## pyrochlore neodymium zirconate
DFT (PBEsol) results
a-axis lattice constant: 10.645 Å
measured: a = 10.684 Å (diffraction)

## K2SiO3 (potassium metasilicate) [P21/c, #14]
HSEsol results
calculated E_g (direct): 5.60 eV

## tetragonal europium orthovanadate [I41/amd, #141], structure from r2SCAN relaxation
PBE0 results
calculated electronic band gap: 4.25 eV

## EuMnO3 [Pnma]
rev-vdW-DF2 results
E_f: -2.62 eV per atom

## tetragonal zircon BiVO4 [I41/amd]
MS2, Reuss's bound, as under hydrostatic pressure results
bulk elastic modulus: 118 GPa
measured: BiVO4 (C2/c): bulk modulus = 150 GPa

## MgCu2-type ZrZn2
HSE06 hybrid DFT results
a-axis lattice constant: 7.407 Å
measured: a = 7.41 Å (cubic)

## K3B6O10Br [R3m, #160]
revPBE results
a-axis lattice constant: 10.290 Å
c-axis lattice parameter: 9.249 Å
measured: a = 10.125, c = 8.869 Å (296 K, diffraction)

## Mo3Sb7 (molybdenum antimonide) [Im-3m, #229]
OFR2 results
a-axis lattice constant: 9.565 Å
measured: a = 9.569 Å (Guinier X-ray powder diffraction)

## α-chromium
HSE06+D3 results
Debye temperature θ_D: 600 K
measured: Debye temperature = 630 K (bcc)

## 2H-SnS2 [P-3m1]
DFT (PBE) results
frequency of the highest optical mode at Γ with LO–TO splitting: 343 1/cm

## c-boron arsenide
r2SCAN0 results
remark: of the electrons alone, at long wavelengths
optical index n: 2.94
birefringence Δn: 0.000
measured: refractive index = 3.29 (zincblende, 298 K)

## zinc-blende cadmium telluride [F-43m, #216]
SCAN results
remark: without LO-TO splitting
ω_max(Γ): 136 1/cm
measured: highest zone-centre phonon = 141 cm⁻¹ (Raman scattering)

## iridarsenite (IrAs2) [P21/c]
BLYP results
a-axis lattice constant: 6.265 Å
length of lattice vector b: 6.251 Å
c-axis lattice parameter: 6.352 Å
β: 112.49 deg
measured: a = 6.055, b = 6.072, c = 6.159 Å (powder, on the paper's own axes)

## Pd(IO3)2 [Pbca]
optB86b-vdW results
a-axis lattice constant: 5.767 Å
length of lattice vector b: 5.977 Å
c-axis lattice parameter: 15.136 Å
measured: a = 5.839, b = 6.037, c = 15.071 Å (293 K, diffraction, on the paper's own axes)

## rock-salt strontium oxide
optB88-vdW results
remark: without LO-TO splitting
ω_max(Γ): 213 1/cm
measured: highest zone-centre phonon = 227 cm⁻¹ (infrared dielectric response)

## rock-salt calcium oxide, structure from r2SCAN relaxation
GLLB-SC results
calculated electronic band gap: 7.31 eV
measured: band gap = 7.03 eV

## alpha-titanium aluminum carbide 312
LAK results
longitudinal wave velocity v_l: 9.23 km/s
speed of sound (shear): 5.80 km/s
Debye temperature θ_D: 810 K
measured: longitudinal speed of sound = 8.88 km/s (polycrystal, ultrasonic pulse-echo), transverse speed of sound = 5.44 km/s (polycrystal, ultrasonic pulse-echo), Debye temperature = 760 K (from elastic constants, elastic measurements)

## LiMgPO4 [Pnma]
HSEsol results
electronic dielectric constant: 2.56

## Ba [Im-3m]
r2SCAN0 results
shear modulus (isotropic average): 5.52 GPa
polycrystalline Young's modulus E: 13.7 GPa
isotropic Poisson's ratio: 0.244
elastic constant C11: 12.0 GPa
elastic constant C12: 7.4 GPa
elastic constant C13: 7.4 GPa
measured: shear modulus = 5 GPa, Young's modulus = 12.85 GPa (bcc (A2), 298 K), Poisson's ratio = 0.28 (bcc, polycrystal, derived from measured elastic moduli), C11 = 12.6 GPa (single crystal), C12 = 8 GPa (single crystal)

## elpasolite cesium silver antimony chloride
vdW-DF-cx results
volume: 29.9 Å3/atom
measured: volume = 30.32 Å³/atom (213 K, diffraction)

## 2-manganese tetraphosphide
r2SCAN+D4 results
μ_spin(Mn): 0.00 μ_B

## O'3-sodium nickel oxide [C2/m, #12]
PBE+U results
shear modulus (isotropic average): 62.3 GPa
polycrystalline Young's modulus E: 153 GPa
isotropic Poisson's ratio: 0.229
elastic constant C11: 158 GPa
elastic constant C12: 59.9 GPa
elastic constant C13: 44.9 GPa

## perovskite lanthanum indate
r2SCAN meta-GGA results
a-axis lattice constant: 5.956 Å
length of lattice vector b: 8.255 Å
c-axis lattice parameter: 5.742 Å
measured: a = 5.933, b = 8.22, c = 5.712 Å (powder XRD, on the paper's own axes)

## orthorhombic dinickel silicide
PBE0 results
volume: 10.7 Å3/atom
measured: volume = 10.87 Å³/atom (diffraction)